First-principles data

- α-titanium: PBE+SOC density of states within about 0.2 eV of the Fermi energy 1.083 states/eV per atom, average v$_{F}$ 2.724 10⁵ m/s
- Mn$_{3}$Co$_{3}$Pt$_{2}$ [No. 99], +2% biaxial strain in the (001) plane, other dimensions held: LDA (remark: not the ground state) density of states within about 0.2 eV of the Fermi energy 1.044 states/eV per atom, electron spin polarization in an energy window around E$_{F}$ -39.90 %, maximum spin magnetic moment on a single atom 3.546 Bohr magnetons
- Li$_{2}$Ga [No. 189]: PBE (remark: doubtful) density of states within about 0.2 eV of the Fermi energy 0.293 states/eV per atom
- Ru2MoSi6 [Immm]: PBEsol density of states within about 0.2 eV of the Fermi energy 0.263 states/eV per atom
- theta-CuGa$_{2}$ [No. 123], -0.75% biaxial strain in the (001) plane: vdW-DF-cx density of states within about 0.2 eV of the Fermi energy 0.263 states/eV per atom, average v$_{F}$ 10.97 10⁵ m/s, energy difference ΔE with respect to the unstrained lattice 0.939 meV per atom, average in-plane stress (σ$_{xx}$ + σ$_{yy}$)/2 (tensile > 0) -1.436 GPa
- SnTi3C2Ge2 [P3m1]: PBE density of states within about 0.2 eV of the Fermi energy 0.500 states/eV per atom
- TaTiC$_{2}$ [No. 166], -1.2% uniaxial strain along [1-100]: PBE density of states within about 0.2 eV of the Fermi energy 0.302 states/eV per atom, average v$_{F}$ 6.642 10⁵ m/s, energy difference ΔE with respect to the unstrained lattice 2.416 meV per atom, uniaxial normal stress (compression negative) -6.050 GPa
- AgCu$_{2}$Sn [No. 225], +1.5% biaxial strain in the (111) plane: LDA (VWN) density of states within about 0.2 eV of the Fermi energy 0.234 states/eV per atom, average v$_{F}$ 11.11 10⁵ m/s
- RuCoAl2 [P4/mmm]: r2SCAN density of states within about 0.2 eV of the Fermi energy 0.437 states/eV per atom, average v$_{F}$ 4.923 10⁵ m/s
- GdRu$_{2}$Si$_{2}$ [No. 139]: r2SCAN density of states within about 0.2 eV of the Fermi energy 0.463 states/eV per atom, electron spin polarization in an energy window around E$_{F}$ -9.56 %, maximum spin magnetic moment on a single atom 6.832 Bohr magnetons [expt.: ordered moment 6.98 μB (tetragonal ThCr2Si2-type, for Gd, 5 K, neutron powder diffraction)]
- Ni$_{3}$Cu$_{3}$Sn$_{2}$ [No. 6]: PBEsol density of states within about 0.2 eV of the Fermi energy 0.500 states/eV per atom
- PdAuAg$_{2}$ [No. 25], -1% biaxial strain in the (001) plane: r2SCAN+rVV10 (remark: doubtful: the k-mesh, or the interpolation on it, may be too coarse) density of states within about 0.2 eV of the Fermi energy 0.283 states/eV per atom, average v$_{F}$ 9.900 10⁵ m/s
- iron selenide [No. 129]: LDA (remark: doubtful) density of states within about 0.2 eV of the Fermi energy 0.724 states/eV per atom, average v$_{F}$ 2.603 10⁵ m/s
- WZrS$_{3}$Se [No. 156], +2.4% biaxial strain in the (0001) plane: optB88-vdW (remark: doubtful) density of states within about 0.2 eV of the Fermi energy 0.223 states/eV per atom
- HfOTe [P-6m2], on the lattice of PtOTe: LAK (remark: doubtful: a control may not isolate what it is meant to, or may not be quite as described) density of states within about 0.2 eV of the Fermi energy 0.026 states/eV per atom
- Pt2Si3C3Sn2 [P3m1], +1.2% biaxial strain in the (11-20) plane: r2SCAN density of states within about 0.2 eV of the Fermi energy 0.275 states/eV per atom
- Sr2FeTaO6 [P4/mmm], +1.5% uniaxial strain along [100], other dimensions held: PBEsol density of states within about 0.2 eV of the Fermi energy 0.277 states/eV per atom, electron spin polarization in an energy window around E$_{F}$ -43.70 %, maximum spin magnetic moment on a single atom 3.142 Bohr magnetons, energy difference ΔE with respect to the unstrained lattice 2.838 meV per atom, uniaxial normal stress (compression negative) 5.051 GPa
- bismuth monotelluride [No. 166], +1% biaxial strain in the (0001) plane, other dimensions held: vdW-DF-cx density of states within about 0.2 eV of the Fermi energy 0.635 states/eV per atom, energy difference ΔE with respect to the unstrained lattice 2.806 meV per atom, average in-plane stress (σ$_{xx}$ + σ$_{yy}$)/2 (tensile > 0) 1.222 GPa
- Sn$_{2}$GeC [No. 115], -2% biaxial strain in the (001) plane: PBEsol density of states within about 0.2 eV of the Fermi energy 0.223 states/eV per atom, average v$_{F}$ 4.086 10⁵ m/s, energy difference ΔE with respect to the unstrained lattice 7.177 meV per atom, average in-plane stress (σ$_{xx}$ + σ$_{yy}$)/2 (tensile > 0) -2.620 GPa
- FeNiB2 [Pmn21], +1% biaxial strain in the (001) plane: LDA (remark: doubtful) density of states within about 0.2 eV of the Fermi energy 0.281 states/eV per atom
- NiCu3 [R-3m]: LDA density of states within about 0.2 eV of the Fermi energy 0.518 states/eV per atom, average v$_{F}$ 5.483 10⁵ m/s, maximum spin magnetic moment on a single atom 0.000 Bohr magnetons
- TaC [Fm-3m], on the lattice of PaC: WC density of states within about 0.2 eV of the Fermi energy 0.505 states/eV per atom, average v$_{F}$ 6.763 10⁵ m/s
- cadmium oxide [No. 225]: WC density of states within about 0.2 eV of the Fermi energy 0.046 states/eV per atom
- ordered WTiSi$_{1.5}$Ge$_{0.5}$ [No. 25], +1% biaxial strain in the (010) plane: SCAN density of states within about 0.2 eV of the Fermi energy 0.384 states/eV per atom
- B2 CuZr, +3% biaxial strain in the (111) plane: PBEsol density of states within about 0.2 eV of the Fermi energy 1.396 states/eV per atom, average v$_{F}$ 2.951 10⁵ m/s, energy difference ΔE with respect to the unstrained lattice 17.96 meV per atom, average in-plane stress (σ$_{xx}$ + σ$_{yy}$)/2 (tensile > 0) 5.399 GPa
- Li2HgSn [F-43m]: AM05 (remark: doubtful) density of states within about 0.2 eV of the Fermi energy 0.120 states/eV per atom
- hafnium monosilicide [No. 194]: PBE (remark: doubtful: the k-mesh, or the interpolation on it, may be too coarse) density of states within about 0.2 eV of the Fermi energy 0.327 states/eV per atom, average v$_{F}$ 4.772 10⁵ m/s
- In$_{2}$Fe$_{2}$CSe [No. 99], +1.6% biaxial strain in the (001) plane: PBE density of states within about 0.2 eV of the Fermi energy 0.540 states/eV per atom
- Pb$_{2}$CuO$_{3}$ [No. 71]: WC density of states within about 0.2 eV of the Fermi energy 0.152 states/eV per atom
- TaVS$_{2}$ [No. 166]: PBEsol density of states within about 0.2 eV of the Fermi energy 1.087 states/eV per atom, average v$_{F}$ 3.249 10⁵ m/s, electron spin polarization in an energy window around E$_{F}$ 0.54 %, maximum spin magnetic moment on a single atom 0.286 Bohr magnetons
- potassium lanthanum molybdenum oxide (KLaMoO4) [I4mm]: rSCAN density of states within about 0.2 eV of the Fermi energy 0.266 states/eV per atom, electron spin polarization in an energy window around E$_{F}$ 80.07 %, maximum spin magnetic moment on a single atom 1.429 Bohr magnetons
- AlTaS$_{4}$ [No. 65], -1% uniaxial strain along [100]: PBEsol density of states within about 0.2 eV of the Fermi energy 0.159 states/eV per atom, energy difference ΔE with respect to the unstrained lattice 1.673 meV per atom, uniaxial normal stress (compression negative) -2.574 GPa